indium vanadate-III, ε_biax = +3% in the (001) plane
functional: PET-MAD-S 1.6 (machine-learned potential)
mean atomic volume: 14.1 Å3/atom
experimental value: unstrained InVO4 (Cmcm): volume 13.53 Å³/atom (diffraction)

vanadium chromium carbide (V₂Cr₂C₃) [C2/m]
functional: PET-OMat-S (machine-learned potential)
mean atomic volume: 9.9 Å3/atom